Task: estimate the LDA result for CaMn$_{2}$SbBi (space group P3m1, no. 156) (-0.8% strain applied along the [11$\bar{2}$0] axis).
Answer: a 4.239 Å, unit-cell parameter c 7.538 Å, density 6.842 g/cm³, ⟨d$_{NN}$⟩ 2.660 Å, shortest Ca–neighbor distance in the first coordination shell 3.082 Å and longest center-to-vertex distance in the Ca coordination polyhedron 3.154 Å

Q: What does PBEsol give for Al$_{5}$InAs$_{3}$P$_{3}$ (space group P1, no. 1) (+1.2% strain applied along the [100] axis)?
A: The a is 6.980 Å, the lattice constant b is 6.883 Å, the unit-cell parameter c is 6.914 Å, the density is 3.487 g/cm³, the ⟨d$_{NN}$⟩ is 2.408 Å and the shortest In–neighbor distance in the first coordination shell is 2.532 Å.

Q: What does PBEsol give for a 2D form of FeNbSe$_{4}$?
A: The a is 3.362 Å, the lattice constant b is 5.524 Å, the ⟨d$_{NN}$⟩ is 2.423 Å and the separation of the outermost nuclei along the surface normal is 3.386 Å.

Q: What does PBEsol give for WMo$_{2}$N$_{3}$ (space group P6$_{3}$/mmc, no. 194) (biaxially strained by -2.4% in the (0001) plane)?
A: The a is 2.765 Å, the unit-cell parameter c is 17.27 Å, the density is 12.13 g/cm³, the ⟨d$_{NN}$⟩ is 2.145 Å, the shortest W–neighbor distance in the first coordination shell is 2.148 Å and the longest center-to-vertex distance in the W coordination polyhedron is 2.148 Å.

Q: What does r2SCAN give for LaLuAl$_{2}$O$_{6}$ (space group I$\bar{4}$2m, no. 121) (at 1.5 gigapascals)?
A: The a is 5.243 Å, the unit-cell parameter c is 7.516 Å, the density is 7.457 g/cm³ and the ⟨d$_{NN}$⟩ is 1.987 Å.

Task: estimate the PBEsol result for LaY$_{3}$O$_{6}$ (space group Cm, no. 8).
Answer: a 13.30 Å, lattice constant b 3.673 Å, unit-cell parameter c 6.495 Å, density 5.977 g/cm³, ⟨d$_{NN}$⟩ 2.252 Å and β (conventional cell) 118.5 deg

Task: estimate the LDA result for ordered Sc$_{0.75}$Al$_{0.25}$N (space group Cmmm, no. 65) (+2% strain applied along the [001] axis).
Answer: a 6.117 Å, lattice constant b 8.677 Å, unit-cell parameter c 3.137 Å, density 4.346 g/cm³, ⟨d$_{NN}$⟩ 2.152 Å and shortest Sc–neighbor distance in the first coordination shell 2.170 Å

Task: estimate the PBE+U result for ZnNiF$_{5}$ (space group P2$_{1}$/c, no. 14).
Answer: a 5.067 Å, lattice constant b 9.643 Å, unit-cell parameter c 7.457 Å and β (conventional cell) 110.0 deg

Task: estimate the r2SCAN result for W$_{6}$Ir$_{5}$Pt (space group Pmm2, no. 25) (at 5 gigapascals).
Answer: a 2.751 Å, lattice constant b 13.35 Å, unit-cell parameter c 4.834 Å, density 21.13 g/cm³, ⟨d$_{NN}$⟩ 2.711 Å and shortest Ir–neighbor distance in the first coordination shell 2.687 Å

Q: What does PBE+U give for MgEu4Ni (space group F-43m)?
A: The a is 14.77 Å.

Q: What does PBEsol give for ordered SnSe$_{0.2}$Te$_{0.8}$ (space group R$\bar{3}$m, no. 166) (biaxially strained by +0.5% in the (0001) plane)?
A: The a is 4.423 Å, the unit-cell parameter c is 53.49 Å, the density is 6.502 g/cm³, the ⟨d$_{NN}$⟩ is 3.101 Å, the shortest Sn–neighbor distance in the first coordination shell is 3.006 Å and the longest center-to-vertex distance in the Sn coordination polyhedron is 3.147 Å.

Q: What does PBE give for Co$_{2}$Ni$_{2}$GeSi$_{3}$ (space group Pm, no. 6) (biaxially strained by -1.5% in the (001) plane)?
A: The a is 5.177 Å, the lattice constant b is 3.165 Å, the unit-cell parameter c is 5.931 Å, the density is 6.702 g/cm³, the ⟨d$_{NN}$⟩ is 2.278 Å and the shortest Ni–neighbor distance in the first coordination shell is 2.250 Å.

Task: estimate the PBEsol result for BiSb6 (space group C2/m).
Answer: a 13.05 Å, lattice constant b 4.347 Å, unit-cell parameter c 9.250 Å, density 7.635 g/cm³, ⟨d$_{NN}$⟩ 3.060 Å and β (conventional cell) 128.9 deg

Q: What does r2SCAN give for Ge$_{3}$C (space group P2/m, no. 10)?
A: The a is 6.009 Å, the lattice constant b is 3.615 Å, the unit-cell parameter c is 6.460 Å, the density is 5.442 g/cm³, the ⟨d$_{NN}$⟩ is 2.019 Å and the β (conventional cell) is 90.59 deg.

Task: estimate the PBE result for Zr3S4 (space group Cmmm) (-1.5% biaxial strain in the (100) plane).
Answer: a 7.484 Å, lattice constant b 10.04 Å, unit-cell parameter c 3.610 Å, density 4.918 g/cm³, ⟨d$_{NN}$⟩ 2.553 Å and shortest Zr–neighbor distance in the first coordination shell 2.511 Å

Q: What does PBE+D3(BJ) give for HfPtS$_{4}$ (space group P2/m, no. 10) (biaxially strained by +1.6% in the (100) plane)?
A: The a is 5.554 Å, the lattice constant b is 3.647 Å, the unit-cell parameter c is 5.956 Å, the density is 6.913 g/cm³, the ⟨d$_{NN}$⟩ is 2.448 Å and the shortest Pt–neighbor distance in the first coordination shell is 2.423 Å.

Q: What does LDA give for InGa2AlAs4 (space group Cm) (+1.5% uniaxial strain along [001])?
A: The a is 13.37 Å, the lattice constant b is 4.028 Å, the unit-cell parameter c is 7.124 Å, the density is 5.105 g/cm³, the ⟨d$_{NN}$⟩ is 2.452 Å and the shortest As–neighbor distance in the first coordination shell is 2.420 Å.

Task: estimate the PBE result for Sn3Ge (space group P-4m2) (-1.6% biaxial strain in the (001) plane).
Answer: a 4.478 Å, unit-cell parameter c 6.543 Å, density 5.427 g/cm³, ⟨d$_{NN}$⟩ 2.743 Å, shortest Sn–neighbor distance in the first coordination shell 2.712 Å and longest center-to-vertex distance in the Sn coordination polyhedron 2.836 Å

Q: What does PBEsol give for Pd$_{6}$SiGe$_{2}$ (space group P$\bar{6}$, no. 174)?
A: The a is 6.606 Å, the unit-cell parameter c is 3.453 Å, the density is 10.33 g/cm³ and the ⟨d$_{NN}$⟩ is 2.479 Å.

Task: estimate the rev-vdW-DF2 result for ordered SnS$_{0.5}$Se$_{0.5}$ (space group Pmn2$_{1}$, no. 31).
Answer: a 4.113 Å, lattice constant b 11.52 Å, unit-cell parameter c 4.395 Å, density 5.555 g/cm³, ⟨d$_{NN}$⟩ 2.712 Å and shortest S–neighbor distance in the first coordination shell 2.637 Å

Experiment gives unstrained LiCoO2 (R-3m) a density of 5.1 g/cm³. Experiment gives unstrained LiCoO2 (alpha-NaFeO2 type, R-3m) a = 2.816, c = 14.056 Å.
Q: What does PBEsol give for layered LiCoO2 (space group R-3m) (+3% uniaxial strain along [0001])?
A: The a is 2.803 Å, the unit-cell parameter c is 14.21 Å, the density is 5.042 g/cm³, the ⟨d$_{NN}$⟩ is 1.960 Å, the shortest O–neighbor distance in the first coordination shell is 1.910 Å and the longest center-to-vertex distance in the O coordination polyhedron is 2.110 Å.

As measured, ThGa (Pnma) has a = 16.346, b = 4.136, c = 6.053 Å (diffraction, on the paper's own axes).
Task: estimate the r2SCAN result for ThGa (space group Pnma, no. 62) (-1.5% strain applied along the [001] axis).
Answer: a 16.52 Å, lattice constant b 4.140 Å, unit-cell parameter c 5.981 Å, density 9.802 g/cm³, ⟨d$_{NN}$⟩ 2.874 Å and shortest Th–neighbor distance in the first coordination shell 3.120 Å

Q: What does r2SCAN give for ordered Hf$_{1.5}$Zr$_{0.5}$N (space group Amm2, no. 38)?
A: The a is 3.255 Å, the lattice constant b is 7.510 Å, the unit-cell parameter c is 7.596 Å, the density is 11.71 g/cm³, the ⟨d$_{NN}$⟩ is 2.229 Å and the shortest Zr–neighbor distance in the first coordination shell is 2.266 Å.

Task: estimate the PBEsol result for Se2MoO9 (space group Cmmm) (at 3 GPa).
Answer: a 6.840 Å, lattice constant b 12.26 Å, unit-cell parameter c 3.663 Å, density 4.303 g/cm³, ⟨d$_{NN}$⟩ 1.803 Å and shortest Se–neighbor distance in the first coordination shell 1.777 Å